| crystal | symmetry | system | method | remark | result | experiment |
|---|---|---|---|---|---|---|
| InPbTe2 | - | slab cut parallel to the (110) plane, about 13 Å thick ({100} on the underlying cubic axes), with Sn for the outermost Pb | WC | doubtful | density of states within about 0.2 eV of the Fermi energy 0.367 states/eV per atom | - |
| beta-Ge3N4 | - | carbon dopant on a nitrogen site (C_N) (site 2 of 2), 1 in 16 | DFT (PBEsol) | - | computed widest gap in the density of states around EF 1.222 eV; computed energy of the lowest unoccupied state relative to the highest occupied state 0.563 eV | - |
| ordered In0.5Ga0.5N | P3m1 | carbon dopant on a nitrogen site (C_N) (next to 1 Ga and 3 In), 1 in 18 | DFT (PBEsol) | doubtful: the moment doesn't fit the electron count, so bands are partly filled on this k-mesh | computed widest gap in the density of states around EF 0.347 eV; computed energy of the lowest unoccupied state relative to the highest occupied state 0.000 eV | In0.5Ga0.5N (alloy, wurtzite, P63mc): band gap = 1.75 eV (film, 295 K, optical absorption) |
| Te | Pm-3m | (111) surface, 7.3 Å film | MACE-MPA-0 (machine-learned potential) | - | surface energy 0.30 J/m^2 | - |
| ordered Cd0.5Hg0.5Te | P3m1 | (11-20) face, 6.9 Å film | PBE+D3 | - | computed band-gap energy 1.42 eV | - |
| Be3CdS2Te2 | R3m | (11-20) face, 9.8 Å film | DFT (PBE) | - | computed band-gap energy 1.78 eV | - |
| ZnSiN2 | R3m | (11-20) face, 9.3 Å film | PBE0@PBE | - | ionisation energy 6.80 eV | - |
| YSc3InN5 | I4mm | (110) surface, 6.9 Å film | DFT (PBE) | doubtful: it includes the strain energy of another functional's geometry | surface energy 0.88 J/m^2 | - |
| ordered Nb4NiSn0.5Si0.5 | P422 | - | DFT (PBEsol) | - | ΔHf -0.20 eV/atom | - |
| ZrTi2N3 | I4/mmm | (110) face, 4.4 Å film | DFT (PBE) | - | density of states within about 0.2 eV of the Fermi energy 0.400 states/eV per atom | - |
| BaPd2SbBi | Pmm2 | (010) face, 7.3 Å film | r2SCAN meta-GGA | doubtful: it includes the strain energy of another functional's geometry | surface energy 0.70 J/m^2 | - |
| WSSe | P-3m1 | sheet, 3 layers | PET-MAD-S 1.6+D3(BJ) (machine-learned potential) | - | cleavage energy 0.50 J/m^2 | - |